Computed values

Crystal, Symmetry, Case, observed, Functional, Remark, Calculated band gap Eg [eV]
CdIn2SnN4 (cadmium indium tin nitride), Pc, -, -, DFT-HSE06, -, 0.67
cubic pyrochlore calcium pyrotantalate, -, -, -, PBE0, -, 4.61
ordered Ba0.5Sr0.5SiN2, Pbcm, -, -, DFT-HSE06, -, 3.98
CuPSe, Pbcn, -, -, DFT-r2SCAN, -, 0.79
MgNiAl6V6O24(AsO4)2, R3, -, -, DFT-HSE06, -, 2.14
Zn15Hf16OsO48 (zinc hafnium osmium oxide), P1, -, -, DFT-r2SCAN, -, 2.15
Li2SiB3, R-3m, -, -, DFT-HSE06, -, 1.84
KGeBr3, Pnma, -, -, DFT-HSE06, -, 1.68
HfCl2, P63/mmc, -, -, HSE06+D3, -, 1.33
Zn2P2Se6, R-3, -, -, DFT-HSE06, -, 2.24
Hf2N2Po, I4/mmm, -, -, DFT-HSE06, -, 0.00
orthorhombic neodymium gallium oxide, -, -, band gap = 3.8 eV (single crystal), DFT-r2SCAN, 4f levels left out, 4.57
KTlIn2Se4 (potassium thallium indium selenide), P4/mcc, -, -, DFT-HSE06, -, 2.63
Li3Sr3MgGa5Al8N16, P1, -, -, DFT-HSE06, -, 3.31
Nd3Ge2Si4N11, P4bm, -, -, DFT-HSE06, 4f levels left out, 3.96
dimolybdenum trioxide, Pbcn, -, -, DFT-HSE06, -, 1.80
RbZn2GaS4 (rubidium zinc gallium sulfide), C2/c, -, -, DFT-HSE06, -, 3.52
LiCd2AlS4 (lithium cadmium aluminum sulfide), P21, -, -, G0W0 with spin-orbit coupling, -, 3.49
magnesium monoxide, P63/mmc, -, "MgO (phase not stated): band gap = 7.8 eV (bulk value, approximate)", an optimally tuned hybrid, -, 7.89
Ca8Au3Si12 (calcium gold silicide), P2, -, -, DFT-r2SCAN, -, 0.00
CuBS2, Pna21, -, "CuBS2 (I-42d): band gap = 3.61 eV (powder, UV-Vis diffuse reflectance)", DFT-HSE06, -, 3.30
Rh4Ti6N5 (rhodium titanium nitride), P-3m1, NSP calculation, -, DFT-r2SCAN, -, 0.00
NiHfS2 (nickel hafnium sulfide), P3m1, -, -, DFT-HSE06, -, 0.68
Rb9ScRh8Sn12O42, P-1, -, -, DFT-r2SCAN, -, 1.99
hexagonal Sb2Te, -, -, -, r2SCAN+rVV10, -, 0.00
Li14MnO8H, Cm, -, -, DFT-HSE06, -, 3.67
MoSi2-type Au2Al, I4/mmm, -, "Au2Al (phase not stated): band gap = 0 eV (metallic, no gap)", DFT-PBEsol, -, 0.00
Y3Ni2RhSb3, Imm2, -, -, DFT-r2SCAN, -, 0.00
Cs2ZnSnSe4, C2/c, -, -, DFT-HSE06, -, 1.90
Y16MnGa15O48 (yttrium manganese gallium oxide), P-1, -, -, r2SCANh, -, 2.39
Th6Pt4Sn3, I4/mcm, -, -, DFT-r2SCAN, -, 0.00
Na2Li2Ru7Ga2Al6, Cmcm, -, -, DFT-HSE06, -, 0.00